First-principles data

[DFT-PBE] SnGeSe4 [I-4], In(Sn), (001)-oriented, in-plane biaxial strain of +1.5%, 1 of 5 sites doped: lattice constant a = 6.284 Å, lattice constant c = 9.820 Å, mean distance from the doped site to its 4 nearest neighbours = 2.633 Å, change in volume per atom = -0.269 %
[HSE06@PBE] (11-20) ZnCdTe2 surface [P3m1], 4.4 Å thick film: electron affinity = 2.92 eV
[DFT-PBEsol] (110) CsCl-type CuPd surface, 14.7 Å thick film: work function = 5.16 eV
[DFT (LDA)] ScPb2TaO6 [Amm2], Sb substituting for Pb, 1 in 6 (remark: doubtful: it includes the strain energy of another functional's geometry): substitution energy = 1.52 eV
[DFT-r2SCAN] (010) AuLa surface [Cmcm], 17.0 Å thick film (remark: doubtful: it includes the strain energy of another functional's geometry): surface energy = 0.77 J/m2
[PBE0@PBE] (010) SnGe2N4 surface [P21/m], 4.8 Å thick film: electron affinity = 5.68 eV
[DFT-PBE] (10-10) indium monotelluride surface [P63/mmc], 3.7 Å thick film: surface energy = 0.26 J/m2
[DFT-PBEsol] TiO2(B) [C2/m], (100) surface, 17.5 Å film (remark: doubtful: a label or description may not fit the structure that was computed): surface energy = 1.55 J/m2 [observed: TiO2 (rutile, P42/mnm): mean surface energy = 2.2 J/m² (anhydrous surface)]
[MACE-MPA-0 (machine-learned potential)] MgSi2 [R-3m], neutral Mg(i), 48-atom cell, Mg-rich growth conditions: formation energy = 1.22 eV
[HSE06@PBE] GaSe [C2/m]: calculated smallest direct gap = 2.129 eV [observed: GaSe (phase not stated): smallest direct gap = 2.02 eV (single crystal, 298 K)]
[DFT-PBE] (100) Bi4AuSn4Cu surface [C2], 6.6 Å thick film: work function = 3.82 eV
[DFT-PBE] tetragonal TlInSe2 [I4/mcm], (101) surface, 10.4 Å film: calculated band gap = 1.22 eV [observed: bulk TlInSe2 (I4/mcm): band gap = 1.18 eV (300 K, optical absorption edge)]
[DFT-r2SCAN] BiSbSeTe2, two-dimensional structure (remark: doubtful): electron affinity = 4.75 eV
[RPBE+D3] GaBAl6N8 [Cm] (remark: doubtful: it includes the strain energy of another functional's geometry): formation energy = -1.05 eV/atom
[HSE03] SrTiO3 [Pm], V substituting for Ti, 1 in 6: calculated gap between filled and empty levels = 1.687 eV, net spin moment of the cell = 1 μB, largest spin moment on one atom = 0.752 μB
[PET-MAD-S 1.6 (machine-learned potential)] M'-yttrium tantalate [P2/c]: volume = 12.3 Å³/atom [observed: volume = 12.21 Å³/atom (diffraction)]
[DFT (LDA)] VTiCN [R3m], (11-20) surface, 8.8 Å film: surface energy = 3.31 J/m2
[DFT-PBEsol] (11-20) AlInAsSb surface [R3m], 6.5 Å thick film (remark: doubtful: it includes the strain energy of another functional's geometry): surface energy = 0.52 J/m2
[DFT-PBE] AgAuNb2Sc2 [Cm]: bulk modulus = 110 GPa
[DFT-PBEsol] Li6SbAsO8 [P2], neutral Li vacancy (site 3 of 6), 32-atom cell: calculated widest gap near the Fermi level = 3.062 eV, calculated gap between filled and empty levels = 0.000 eV
[DFT-PBE] AlInPSb [R3m]: density of states within about 0.4 eV of the Fermi level = 0.101 states/eV per atom
[DFT-HSE06] 4H-tin disulfide [P63mc], two-dimensional structure, 1L: calculated band gap = 2.40 eV [observed: bulk SnS2 (4-layer polytype, P63mc): band gap = 2.22 eV (optical absorption)]
[DFT-r2SCAN] PbBrI [R3m], two-dimensional structure, 1L: calculated band gap = 3.17 eV
[DFT-PBEsol] ScIn3Al2N6 [P3m1], neutral In vacancy (site 3 of 3), 36-atom cell, from the pure elements: formation energy = 6.62 eV